## CuSn2 [I4/mmm]
PBE+D3(BJ) results
calculated energy gap: 0.0 eV

## SiO2 [Fddd], -0.5% [100] uniaxial strain
DFT-PBEsol results
electron effective mass: 0.52 mₑ
lab value: SiO2 (amorphous): electron mass = 0.5 m_e (film, tunnelling effective mass, thermally grown thin oxide, Fowler-Nordheim tunnelling)

## Ga4Cr [Immm], cell parameters taken from MoGa4
WC results
magnetic moment per atom: 0.6 μ_B/atom

## Al8C3Si3 [C2/m]
DFT-PBEsol results
cell length a: 19.83 Å
length of lattice vector b: 3.299 Å
lattice constant c: 6.733 Å
D_calc: 2.581 g/cm³
⟨d_NN⟩: 2.095 Å
∠(a, c) of the conventional cell: 100.9 degrees

## cubic NbN
PET-OMat-S (machine-learned potential) results
Voigt–Reuss–Hill shear modulus: 69.31 GPa
modulus of elasticity (Hill average): 191.5 GPa
E − E(P63/mmc): 171.0 meV/atom
Poisson's ratio ν_H in the Hill approximation: 0.381
longitudinal sound speed in the polycrystalline material: 6.708 km/s
polycrystalline transverse sound velocity: 2.938 km/s
lab value: shear modulus = 165 GPa (Voigt average of elastic constants measured by neutron scattering), Young's modulus = 360 GPa (cubic, 298 K), Poisson's ratio = 0.26 (sound velocity); NbN (hexagonal epsilon-NbN, P63/mmc): longitudinal speed of sound = 8.77 km/s (ceramic, 300 K, ultrasonic interferometry), transverse speed of sound = 4.91 km/s (ceramic, 300 K, ultrasonic interferometry)

## SnZrPb2O6 [Amm2], (100) in-plane biaxial strain of -2.25%
PET-OMAD-S (machine-learned potential) results
volume per atom: 14 Å3/atom

## TaNbC2 [R-3m]
WC results
remark: doubtful: it includes the strain energy of another functional's geometry
energy relative to the P3m1 ordering: -1.814 meV/atom

## PbZrBa2O6 [P4/mmm]
SevenNet-l3i5 (machine-learned potential) results
remark: without LO-TO splitting
top zone-centre optical mode: 697 1/cm

## ordered Mg0.5Zn0.5O [P3m1]
r²SCAN+rVV10 results
remark: doubtful: it includes the strain energy of another functional's geometry
E − E(Cm): -0.11 meV/atom

## ordered Ga0.5Al0.5Sb [P3m1]
GW (G₀W₀@PBE) results
calculated direct band gap: 0.850 eV

## GeHf2N4 [Pm]
mBJ results
remark: doubtful
hole effective mass (harmonic mean over directions): 2.198 mₑ

## Cu [Fm-3m]
DFT-r2SCAN results
volume per atom: 11 Å3/atom
lab value: volume = 11.79 Å³/atom (293 K, diffraction)